DFT results

As measured, unstrained CN (Pbca) has a highest zone-centre phonon of 2340 cm⁻¹ (20 K, Raman spectroscopy). Within MACE-MPA-0+D3(BJ) (machine-learned potential), CN (space group Pnnm) (+0.5% uniaxial strain along [010]) (remark: without LO-TO splitting) is found to have an ω_max(Γ) of 1175 cm-1.
When unstrained VS2 (P-3m1) is measured, the highest zone-centre phonon is 390 cm⁻¹ (powder, 5 K, far-infrared absorption in a CsI pellet). VS2 (space group R-3m) (-1.6% biaxial strain in the (0001) plane) was studied in rVV10 (remark: without LO-TO splitting), where its ω_max(Γ) equals 432 cm-1.
AgSn2 (space group Fm-3m) (+1.6% biaxial strain in the (111) plane) was studied in DFT-PBEsol (remark: without LO-TO splitting), where its ω_max(Γ) equals 127 cm-1.
Ca2LaNiSr (space group P4/mmm) (-1.5% (100) biaxial strain) was studied in DFT-r2SCAN (remark: without LO-TO splitting), where its ω_max(Γ) equals 198 cm-1.